Calculations on marcasite-type iron diphosphide (biaxial ε∥ = +4.5%, (001) plane) with hybrid DFT (HSE06) yield a computed direct band gap of 1.862 eV.
With PET-OMat-S (machine-learned potential), we obtain for Sc2TaNbN4 (#156) an average volume per atom of 11.0 Å³ per atom.
Calculations on HfTiV2O8 (Pm) with DFT-PBEsol yield a computed Eg of 0.00 eV.
With Tersoff (force field), we obtain for ordered Ge0.625Si0.375 (#156) (biaxial ε∥ = +0.5%, (0001) plane) (remark: without LO-TO splitting) a maximum zone-center phonon frequency (no LO-TO splitting) of 435 cm-1.
With MACE-MPA-0+D3(BJ) (machine-learned potential), we obtain for ScSi2TaO8 (I-4m2) a bulk modulus B of 215 GPa.
Calculations on ordered Cd0.5Zn0.5Te (#156) (biaxially strained by +3% in the (0001) plane, cell otherwise fixed) with PET-OMAD-S (machine-learned potential) yield a strain energy of 15.85 meV/atom and a direction-averaged in-plane stress σip (positive for tension) of 2.570 GPa.
With DFT-PBE, we obtain for HfZrTiSiO8 (#3) (biaxial ε∥ = -1%, (100) plane) a CBM effective mass of 1.06 mₑ.
With DFT-PBE, we obtain for Li2Pd3SO8 (#166) a cell parameter a of 5.979 angstrom, a unit-cell parameter c of 15.45 angstrom, a volumetric mass density of 5.137 g/cm3 and a mean nearest-neighbour distance of 1.837 angstrom.
Calculations on HfSnSSe3 (#156) (pressure: 3 GPa) with PET-OMat-S+D3(BJ) (machine-learned potential) yield an average volume per atom of 22.6 Å³ per atom.
With DFT-PBEsol, we obtain for In6N5P (#8) an average volume per atom of 16.9 Å³ per atom.
Calculations on a two-dimensional crystal of CoBrCl (ε_biax = +1.5% in plane) with DFT-PBEsol yield a highest spin moment of any atom of 2.444 μ_B, a strain energy of 2.583 meV/atom and an avg. in-plane σ2D (tension > 0) of 0.747 N/m.
With optB86b-vdW, we obtain for SrCaTi2O6 (#123) a CBM effective mass of 0.56 mₑ.
Calculations on TaNbW2Si8 (#35) (Cmm2 atomic arrangement with 25% mixed pairs) with DFT-PBEsol yield a volumetric mass density of 8.607 g/cm3, a mean nearest-neighbour distance of 2.630 angstrom, a cell parameter a of 4.577 angstrom, a length of lattice vector b of 7.986 angstrom and a unit-cell parameter c of 18.29 angstrom.
Calculations on Ga4AsSb3 (P-43m) with DFT-PBEsol yield a formation energy from the elements of -0.15 eV per atom.
With DFT (r2SCAN), we obtain for HfTa2W2C5 (Imm2) (+2.4% uniaxial strain along [010]) an average volume per atom of 11.2 Å³ per atom.
With HSE06@PBE, we obtain for CdZn3Te4 (P-43m) a computed direct band gap of 1.905 eV.
Calculations on Mo3VS8 (#187) with PBE+D3(BJ) yield a mean density of states in a window of roughly ±0.4 eV centred on EF of 0.157 states/eV per atom, a degree of spin polarisation around EF of -22.10 % and a highest spin moment of any atom of 0.726 μ_B.
In the lab, unstrained TiO2 (I41/amd) shows a volume of 12.01 Å³/atom (diffraction). Calculations on anatase (titanium(IV) oxide) (biaxial ε∥ = -1.5%, (001) plane) with GFN1-xTB (tight binding) yield an average volume per atom of 10.1 Å³ per atom.
With DFT-PBEsol, we obtain for HfZr3W2N6 (#164) a computed Eg of 0.00 eV.
Calculations on ordered SnS1.5Se0.5 (#156) with HSE06@PBE yield a computed Eg of 1.26 eV.
Experimentally, unstrained CoAl (Pm-3m) has a band gap of 0 eV (metallic, no gap). Calculations on B2 CoAl (Pm-3m) (+2% uniaxial strain along [111]) with RPBE yield a computed Eg of 0.00 eV.
With DFT (LDA), we obtain for In2GaAlO6 (#187) (remark: doubtful: it includes the strain energy of another functional's geometry) a formation energy from the elements of -2.32 eV per atom.
Experiment gives unstrained CuCrS2 (R3m) an ordered moment of 2.37 μB (for Cr, by neutron diffraction). With DFT-PBEsol, we obtain for CuCrS2 (copper chromium disulfide) (#160) (biaxial ε∥ = +3%, (0001) plane) a highest spin moment of any atom of 2.654 μ_B and a strain energy of 12.87 meV/atom.
Calculations on ZrSi4C3Ge2 (P3m1) with vdW-DF-cx (remark: doubtful: it includes the strain energy of another functional's geometry) yield a formation energy from the elements of 0.04 eV per atom.